Simulation summary

tetragonal lead iron chromium oxide PbFeCr4O8 (space group I-4m2) by PBE+U => mean atomic volume 12.2 Å³ per atom
monoclinic Ga1 O10 Sb4 V1 (space group Cm), -1.6% biaxial strain in the (001) plane by LDA (remark: doubtful) => electron effective mass m* 3.19 m₀
rutile WO2 (space group P42/mnm) by PBEsol => mean atomic volume 10.9 Å³ per atom; vs lab value: WO2 (P21/c): volume 11.09 Å³/atom (diffraction)
CsAuTe (space group Pmma) by PBEsol => unit cell dimension b 5.389 Å, unit-cell parameter c 7.246 Å, density ρ 6.568 g cm⁻³, mean nearest-neighbor separation 2.979 Å; vs lab value: a = 6.211, b = 5.327, c = 7.172 Å (diffraction, on the paper's own axes)